DFT results

compound, symmetry, system, functional, theoretical band gap [eV], measured
MoSe2Te2Ti, P-6m2, with the lattice vectors of WMoSe2Te2, LAK, 0.00, -
GeO8Si3, Immm, at a pressure of 8 GPa, GW (G0W0 from PBE), 7.02, -
potassium tetrachloropalladate, P4/mmm, -, LDA (VWN), 1.47, "optical gap 1.83 eV (single crystal, 8 K, optical absorption)"
HfTi2Si2, I4/mmm, -, WC, 0.00, -
GaB3N3As, Pmm2, -, HSE06@PBE, 1.77, -
O6PbSrZr2, Pmm2, with the lattice vectors of CaPbZr2O6, PBE0@PBE, 5.62, -
tungsten disulfide, Pa-3, at a pressure of 0.5 GPa, rev-vdW-DF2, 0.00, "WS2 (phase not stated) at ambient pressure: band gap 1.4 eV (indirect, multilayer)"
Ga3AlN4, Pm, +1.5% shear strain between [010] and [001], HSE06@PBE, 3.71, "Al0.25Ga0.75N (alloy): optical gap 4.2 eV (film, nanostructure, 10 K, approximate absorption edge, waveguide layer in GaN quantum dot heterostructure, photoluminescence excitation)"
Bi2CaMg2, P-3m1, uniaxially strained by -0.5% along [1-100], r²SCAN0, 2.00, -
thortveitite-type indium germanate, -, at a pressure of 10 GPa, PBEsol+D3(BJ), 2.21, In2Ge2O7 (C2/m) at ambient pressure: band gap 4.43 eV
Mg6S5Se, P3m1, -, DFT-LDA, 2.42, -
B2CaO6Sn, R-3, ε_biax = -1.5% in the (10-10) plane, HSE06@PBE, 5.56, -
InGaSe2, -, "sheet, +0.8% uniaxial strain in its plane, at right angles to a shortest lattice vector", DFT-LDA, 1.20, -
rutile tin dioxide, P42/mnm, ε_biax = -1% in the (001) plane, HSE06@PBE, 2.83, unstrained SnO2 (P42/mnm): band gap 3.47 eV (298 K)
Li2TiO3, Immm, +3.38% shear strain between [001] and [100], DFT (PBEsol), 2.10, -
FeSi-type ruthenium monosilicide, -, -, GLLB-SC, 0.27, band gap 0.26 eV (electrical transport)
Ba2GaO6Sb, P4/mmm, with the lattice vectors of Ba2InSbO6, DFT (PBE), 0.00, -
vanadium monoselenide, Cmcm, -, DFT (PBE), 0.35, -
NiPtV, C2/c, -, DFT (PBE), 0.00, -
melilite-type Ge2MgO7Sr2, -, uniaxially strained by +1% along [001], HSE06@PBE, 5.45, -
Br2HfP2Si, Pm, at a pressure of 0.5 GPa, r²SCAN+D3(BJ), 0.28, -
LuO14Sc5Ta2, C2, ε_biax = +3.6% in the (001) plane, DFT (PBEsol), 3.30, -
C3Ta2V, I4/mmm, ε_biax = +0.75% in the (001) plane, revTPSS, 0.00, -
corundum-type In2O3, R-3c, -2% biaxial strain in the (0001) plane, HSE06@PBE, 2.50, "unstrained In2O3 (corundum type, R-3c): band gap 3.0 eV (approximate)"
AgAl4Ni3, Cmmm, -, WC, 0.00, -
Mo3S5Se3W, P3m1, ε_biax = +0.8% in the (0001) plane, HSE06@PBE, 1.03, -
ScYAlN3, P3m1, -, GW (G0W0 from PBE), 1.01, -
AgGaMnPt, F-43m, -, DFT-LDA, 0.00, -
α-AuF6O2, -, -, optB88-vdW, 0.00, -
tungsten diarsenide, I4/mmm, -, LDA+SOC, 0.00, -
Sr2AlBiO6, Fm-3m, -, HSE06@PBE, 1.94, -
SnGe3O8, P2, -1% uniaxial strain along [001], PBEsol+D3(BJ), 1.69, -